Computed values

crystal, space group, system, theory, remark, result, expt.
Al4NiIr2Ru, #47, -, DFT (PBE), -, density of states within about 0.4 eV of the Fermi energy 0.258 states/eV per atom, -
B-Nb2O5, C2/c, -, DFT (PBEsol), -, mean nearest-neighbour (NN) distance of niobium for a coordination number of 6 2.005 Å, -
ReNCl4, I4, "S substituting for N, 1 in 4", r2SCAN+rVV10, -, net spin magnetization integrated over the cell 1 μ_B; maximum spin magnetic moment on a single atom 0.529 μ_B, -
AlMnGe, -, "(100)-oriented film, about 10 Å thick, with Fe for the outermost Mn", r2SCAN meta-GGA, -, density of states within about 0.2 eV of the Fermi energy 0.415 states/eV per atom; spin polarization P close to the Fermi level -25.05 %; maximum spin magnetic moment on a single atom 2.881 μ_B, -
BiSnCuAu, #25, -, vdW-DF, -, ΔHf 0.10 eV/atom, -
Hg3Cd3S2Se4, #156, -, DFT-LDA, -, calculated HOMO-LUMO energy gap ΔEHL 0.000 eV, -
ZrLi2N2, #164, "(10-11) facet, 10.0 Å film", r2SCAN meta-GGA, doubtful: it includes the strain energy of another functional's geometry, E_surf 2.33 J m-2, -
MnK6O4, #186, "Fe_Mn defect, 1 in 4", DFT (PBEsol), "doubtful: the moment doesn't fit the electron count, so bands are partly filled on this k-mesh", net spin magnetization integrated over the cell 19.11 μ_B; maximum spin magnetic moment on a single atom 3.575 μ_B, -
Ag3Cu2Mg3, #21, -, r2SCAN meta-GGA, doubtful: it includes the strain energy of another functional's geometry, ΔHf -0.07 eV/atom, -
In3PAs2, #119, "(100) facet, 6.4 Å film", HSE06 hybrid DFT, -, calculated Eg^dir 1.591 eV, "bulk In3PAs2 (alloy, F-43m): band gap 0.7 eV (0 K, transmission edge and photoluminescence)"
Ba2CaF6, P-3m1, -, PET-MAD-S 1.6 (machine-learned potential), -, Hill-averaged shear modulus GH 25.27 GPa; VRH Young's modulus 67.15 GPa; C11 93.29 GPa; C12 53.21 GPa; C13 46.62 GPa; C33 108.8 GPa, -
ordered Ge0.25Si0.75, #5, "(100) facet, 13.5 Å film, hydrogen-capped", DFT (PBE), doubtful, density of states within about 0.2 eV of the Fermi energy 0.032 states/eV per atom, -
GaSe, P-6m2, "Fe substituting for Ga (site 2 of 2), 1 in 16", PBE+D3(BJ), doubtful, substitution energy 1.77 eV, -
Ni3Pt, #12, "(100) facet, 4.2 Å film", DFT (PBE), -, density of states within about 0.2 eV of the Fermi energy 1.829 states/eV per atom; spin polarization P close to the Fermi level -75.00 %; maximum spin magnetic moment on a single atom 0.802 μ_B, -
AlN, -, "Ge_Al defect, under -0.5% of biaxial strain in the (0001) plane, 1 in 18", HSE06+D3(BJ), -, calculated max. energy gap near EF 4.162 eV; calculated HOMO-LUMO energy gap ΔEHL 0.274 eV; maximum spin magnetic moment on a single atom 0.211 μ_B, "undoped AlN (2H, P63mc): band gap 6.2 eV (300 K)"
Ag3Ca3P2As, #189, -, PET-MAD-S 1.6 (machine-learned potential), -, ΔHf -0.89 eV/atom, -